Benchmark for Ba6Sn7S20 (C2/c)

Volume: experiment: 27.28 Å³/atom (293 K, diffraction) | calculated: r2SCAN+rVV10 27.38 Å³/atom